Compound, Space group, System, Theory, Remark, Result, experiment
LiICl2, R-3m, -, PBEsol+D3(BJ), -, lowest optical phonon at the zone centre (negative if imaginary) -160.5 cm⁻¹, -
1T-HfS2, P-3m1, -0.8% biaxial strain in the (0001) plane, PET-OMat-S+D3(BJ) (machine-learned potential), -, volume 21.2 Å³ per atom, -
In2GaP3, "P3m1, No. 156", -, RPBE, -, energy of formation -0.28 eV per atom, -
Al2Co, "P-3m1, No. 164", -, r²SCAN, -, theoretical band gap 0.00 eV, -
PtPd3Ni2Si3, Amm2, "+3% uniaxial strain along [100], other dimensions held", MS2, -, density of states within about 0.2 eV of the Fermi level 0.223 states/eV per atom, -
Zr4InAlN2, P-6m2, +2% biaxial strain in the (0001) plane, SCAN, -, density of states within about 0.2 eV of the Fermi level 0.376 states/eV per atom, -
thortveitite-type In2Ge2O7, -, at 6 GPa, r²SCAN, -, volume 12.5 Å³ per atom, In2Ge2O7 (C2/m) at ambient pressure: volume = 12.54 Å³/atom (diffraction)
FeI2, -, two-dimensional (2D) nanosheet, r²SCAN, -, theoretical band gap 0.00 eV, -
Ta2ReRu, "Fm-3m, No. 225", -, PET-OMat-S (machine-learned potential), without LO-TO splitting, top optical phonon 180 cm⁻¹, -
Li2NbBiO6, R3, +4.5% biaxial strain in the (0001) plane, PBEsol, -, mean electron mass 0.65 electron masses, -
PtSSe, -, two-dimensional (2D) nanosheet, rSCAN, doubtful, electron affinity 4.98 eV, -
Pb2BiPO6, "P4/mmm, No. 123", on the lattice of Pb2BiVO6, r²SCAN, -, density of states at the Fermi level 0.166 states/eV per atom, -
L10 PdFe, -, -, PBE, -, net moment 1.62 μB per atom, "PdFe (disordered fcc, Fm-3m): saturation moment per atom = 1.5 μB (298 K, atomically disordered)"
CuY3S3TeSe, P-6, -, PBE, doubtful: it includes the strain energy of another functional's geometry, energy of formation -1.26 eV per atom, -
Sr5Fe2Cr3O14, "P-3m1, No. 164", -, PBE+U, -, volume 13.7 Å³ per atom, -
PtFe, "P-6m2, No. 187", -, PBE, doubtful: it includes the strain energy of another functional's geometry, energy of formation -0.09 eV per atom, PtFe (P4/mmm): formation enthalpy = -46 kJ/mol (high-temperature direct synthesis calorimetry)